Computed values

Calculations on CuS (P21/c, monoclinic) (lattice parameters set to AuS values) with BEEF-vdW yield a density of states within about 0.4 eV of the Fermi level of 0.594 states/eV per atom.
Calculations on C10H6Tl2F4N4 (C2/m) with N12 yield a mean electron mass of 2.55 m_e.
Calculations on ZrPt2Ga (P42/mmc, tetragonal) with SevenNet-0 (machine-learned potential) yield a bulk modulus of 181 GPa.
Calculations on GaVO4 (I41/a, tetragonal) with DFT (PBEsol) yield an energy of formation of -2.07 eV/atom.
Calculations on C10H20N6NiO8S2 (P-1, triclinic) with MS-B86bl yield a theoretical smallest direct gap of 1.845 eV.
With PET-OMat-S (machine-learned potential), we obtain for Ba4PtNi (C2/m, monoclinic) a volume of 45.2 Å³/atom.
With hybrid DFT (HSE06), we obtain for LaY4 (I4/m) (remark: without LO-TO splitting) a top optical phonon of 126 cm-1.
Calculations on Ta4MoIr3 (I4/mmm, tetragonal) with PBEsol+DMFT yield a largest lasting moment of a d shell in the paramagnet of 0.032 μB, a largest instantaneous moment of a d shell of 1.652 μB and a mass enhancement of the quasiparticles of 1.005.
Calculations on Pb3Se2Te (P2/m, monoclinic) with PET-OMAD-S (machine-learned potential) yield an energy of formation of -0.46 eV/atom.
Calculations on SnCd4SeTe4 (I4/mmm, tetragonal) with hybrid DFT (HSE06) yield a theoretical band gap of 0.00 eV.
With EAM (force field), we obtain for Fe12NiPd3 (Pm-3m) a volume of 12.2 Å³/atom.
Calculations on LaPdInGa2 (Imm2, orthorhombic) (biaxial ε∥ = +3%, (100) plane) with DFT (PBEsol) yield a density of states within about 0.2 eV of the Fermi level of 0.551 states/eV per atom, an energy relative to the unstrained cell of 15.52 meV/atom and a mean in-plane stress, positive in tension of 3.791 GPa.
With PBEsol+SOC, we obtain for L21 MnCo2Ge a net moment of 1.25 μB/atom. When MnCo2Ge (Fm-3m) is measured, the saturation moment per atom is 1.28 μB (L21, spontaneous magnetisation at 4.2 or 5 K).
With r²SCAN+D3(BJ), we obtain for W3S2Te4 (P3m1, trigonal) (at 4.5 gigapascals) a volume of 21.5 Å³/atom.
Calculations on MgTaRu2 (Fm-3m, cubic) with MACE-MPA-0 (machine-learned potential) yield a volume of 15.5 Å³/atom.
Calculations on Mn2CuIn (F-43m, cubic) with RPA@PBEsol (remark: doubtful: it includes the strain energy of another functional's geometry) yield an energy of formation of 0.02 eV/atom.
Calculations on In3Al4As4Bi3 (R3m, rhombohedral) with PET-OMat-S (machine-learned potential) yield a volume of 30.2 Å³/atom.
Calculations on La2TbAg (Imm2, orthorhombic) with MACE-MPA-0 (machine-learned potential) (remark: not the ground state) yield an energy of formation of -0.12 eV/atom.
With mBEEF, we obtain for La2Al (Pnma) (on the lattice of La2Pt) a density of states within about 0.4 eV of the Fermi level of 0.880 states/eV per atom.
With AM05, we obtain for V2C (P-3m1, trigonal) (lattice parameters set to Ta2C values) (remark: without LO-TO splitting) a top optical phonon of 617 cm-1.
With DFT (PBEsol), we obtain for ZrFeCo4 (F-43m, cubic) (under biaxial strain of -3.6% in the (001) plane, other dimensions fixed) an energy relative to the unstrained cell of 50.11 meV/atom and a mean in-plane stress, positive in tension of -19.54 GPa.
Calculations on BaGe4O9 (P321, trigonal) (biaxial ε∥ = +1.6%, (11-20) plane) with r²SCAN+rVV10 yield a volume of 13.4 Å³/atom. As measured, unstrained BaGe4O9 (P3) has a volume of 13.17 Å³/atom (diffraction).
Calculations on RbMgCrCl6 (P312, trigonal) (ferromagnetic order) with hybrid DFT (HSE06) yield a theoretical band gap of 4.17 eV.
Calculations on Ba2Ir2Al7Ga (P2/m, monoclinic) with MACE-MPA-0 (machine-learned potential) yield a bulk modulus of 67 GPa.
Calculations on MgYIr4 (F-43m, cubic) with MACE-MPA-0 (machine-learned potential) yield a shear modulus (Hill average) of 60.90 GPa, a Young's modulus (Hill average) of 165.6 GPa, an elastic constant C11 of 260.3 GPa, an elastic constant C12 of 165.4 GPa, an elastic constant C44 of 71.98 GPa and a Poisson's ratio (Hill average) of 0.360.
With r²SCAN+D3(BJ), we obtain for C6H3F3 (C2/c, monoclinic) (at 4.5 gigapascals) a theoretical smallest direct gap of 4.566 eV.
Calculations on UAl3 (Pm-3m) (+1.5% uniaxial strain along [001]) with DFT (PBEsol) (remark: not the ground state; without LO-TO splitting) yield a top optical phonon of 287 cm-1.
Calculations on Ga2AlN2Sb (P63mc) with rev-vdW-DF2 yield a volume of 16.4 Å³/atom.
With r²SCAN+D3(BJ), we obtain for γ-glycine (C2H5NO2) (remark: doubtful) a hole mass (harmonic mean over directions) of 5.035 m_e.
With Stillinger-Weber (force field), we obtain for CdHgSTe (P3m1, trigonal) (biaxial ε∥ = +1.5%, (11-20) plane) (remark: without LO-TO splitting) a top optical phonon of 345 cm-1.
Calculations on Au2CuAgIn4Te8 (Amm2, orthorhombic) (biaxial ε∥ = +3%, (001) plane) with DFT (r2SCAN) yield a longest distance from Ag to its first shell of neighbours of 2.774 Å and a strain normal to the (001) plane of -4.098 %.
Calculations on B4AlP3As2 (Imm2, orthorhombic) with PET-OMAD-S (machine-learned potential) (remark: without LO-TO splitting) yield a top optical phonon of 744 cm-1.